Simulation summary

rev-vdW-DF2 predicts that WMoSeTe3 (Pm) has a harmonic mean of the directional hole effective masses of 1.518 m_0.
optB88-vdW predicts that a (110) slab of molybdenum (Mo) (Im-3m) (15.4-Å-thick slab) (remark: doubtful: it includes the strain energy of another functional's geometry) has a specific surface energy of 3.05 J m-2. Measurements on Mo (bcc, Im-3m) find a mean surface energy of 2.2 J/m².
LDA gives a CrMo3C2N2(11-20) slab (P-3m1) (5.7-Å-thick slab) (remark: doubtful) an electron work function of 4.54 eV.
PBEsol predicts that PtNi3Al4 (Cmmm) has an average volume per atom of 12.4 Å^3/atom.
PBE predicts that Al12SbP3As8 (Cm) has a heat of formation of -0.48 eV/atom.
HSEsol gives a sheet of Pb4SO3 an ionization potential of 4.84 eV.
HSEsol gives a neutral Si vacancy in chalcopyrite MgSiN2 (I-42d) (32-atom cell) a calculated largest energy gap near the Fermi level of 1.666 eV, a calculated HOMO-LUMO gap of 1.645 eV, a net μ_spin per cell of 4 Bohr magnetons and a maximum spin magnetic moment on a single atom of 0.571 Bohr magnetons. Measurements on undoped MgSiN2 (wurtzite-type superstructure, orthorhombic, Pna21) find a band gap of 5.6 eV (powder, X-ray absorption and emission spectroscopy).
PBE gives O substituting for N (next to 6 Mo) in TaMoCN (P3m1) (12.5% O-doped) a density of states N(E) averaged over approximately E_F ± 0.4 eV of 0.366 states/eV per atom.
PBE predicts that a HfNi4As2(001) slab (P42/mnm) (5.6-Å-thick slab) has a density of states N(E) averaged over approximately E_F ± 0.2 eV of 0.935 states/eV per atom.
LDA gives a freestanding sheet of SnCuO2 (P4mm) (3-layer slab) (remark: doubtful) a density of states N(E) averaged over approximately E_F ± 0.2 eV of 0.402 states/eV per atom.
r2SCAN+D3(BJ) predicts that Zr4Se5S3 (P1) has a heat of formation of -1.61 eV/atom.
LDA predicts that Si7C (Cm) has a density of states N(E) averaged over approximately E_F ± 0.4 eV of 0.095 states/eV per atom.
r2SCAN gives W substituting for Ti in titanium monosulfide (TiS) (P63/mmc) (1 in every 18 substituted) an a of 3.261 Å, a lattice constant c of 6.413 Å, an average of the 6 shortest interatomic distances from the doping site of 2.484 Å and a ΔV/V (per-atom volumes) of -0.395 %.
LDA predicts that In substituting for Si (site 2 of 2) in HfZrSi2O8 (I-4m2) (1 in every 8 substituted) (remark: doubtful: it includes the strain energy of another functional's geometry) has a substitution energy of 8.46 eV.
LDA gives the (10-10) surface of RuNiSi (P-62m) (17.3 Å film) (remark: doubtful: it includes the strain energy of another functional's geometry) a specific surface energy of 2.64 J m-2.
r2SCAN gives InGaN2 (P-4m2) an incompressibility of 165 GPa.
LDA gives SnPt4Se10 (C2/m) a density of states N(E) averaged over approximately E_F ± 0.4 eV of 0.237 states/eV per atom.
PBEsol predicts that PtPd2NiSi3Ge (Pm) has a density of states N(E) averaged over approximately E_F ± 0.4 eV of 0.274 states/eV per atom and an energy relative to the composition-weighted average of PtPd2NiGe4 and PtPd2NiSi4 in their Pm forms of -1.310 meV atom⁻¹.
PBE predicts that In4AsN2Sb (Pmm2) has an average volume per atom of 23.2 Å^3/atom.
r2SCAN+D3(BJ)-ATM predicts that ZrTa2C3 (P21/m) (remark: doubtful: it includes the strain energy of another functional's geometry) has a heat of formation of -0.90 eV/atom.
PBEsol predicts that an AgBiPI(11-20) slab (R3m) (8.1-Å-thick slab) has an ionization potential of 4.93 eV.
optB88-vdW predicts that Cd6SeS5 (Cm) has an effective mass of electrons of 0.10 m_0.
PET-OMAD-S (machine-learned potential) predicts that a (010) slab of magnesium silicon arsenide (MgSiAs2) (Pna21) (8.4-Å-thick slab) has a specific surface energy of 0.59 J m-2.
PBEsol0 predicts that Al3BiO6 (R3) has a calculated E_g of 4.55 eV.
PBEsol predicts that a neutral Cu vacancy defect (next to 4 Cu and 4 Ni) in NiCu2Al (F-43m) (supercell of 32 atoms) has a density of states N(E) averaged over approximately E_F ± 0.4 eV of 0.428 states/eV per atom.
PBEsol gives the (11-20) surface of Hg2AsI (R3m) (9.0 Å film) a specific surface energy of 0.10 J m-2.
LDA predicts that I substituting for Se (site 3 of 3) in ordered TaS0.5Se1.5 (P3m1) (1 in every 12 substituted) (remark: doubtful: it includes the strain energy of another functional's geometry) has a substitution energy of -0.22 eV.
r2SCAN+D3(BJ) gives a freestanding sheet of β-gallium(II) sulfide (2-layer slab) a conduction band minimum below the vacuum level of 3.76 eV.
PBE+D3 predicts that MgZn2-type KAu2 (remark: doubtful: it includes the strain energy of another functional's geometry) has a heat of formation of -0.14 eV/atom.
HSE06@PBE predicts that an α-bismuth oxide(010) slab (8.1-Å-thick slab) has a calculated smallest direct gap of 3.720 eV. Experimentally, bulk Bi2O3 (β, tetragonal, P-421c) has a band gap of 2.58 eV.
PBEsol predicts that a zinc-blende aluminum nitride(110) slab (6.2-Å-thick slab) has an ionization potential of 5.81 eV. Experiment gives AlN (P63mc) an ionisation energy of 9.5 eV (air-exposed epitaxial film, unchanged after sputter and anneal, synchrotron ARUPS).
PBEsol gives Cl substituting for O (4-fold site) in SrPbTi2O6 (P4mm) (8.33% Cl) an a of 5.509 Å, a lattice constant c of 4.402 Å, a mean nearest-neighbor distance d_NN of the dopant site of 2.375 Å and a ΔV/V (per-atom volumes) of 10.19 %.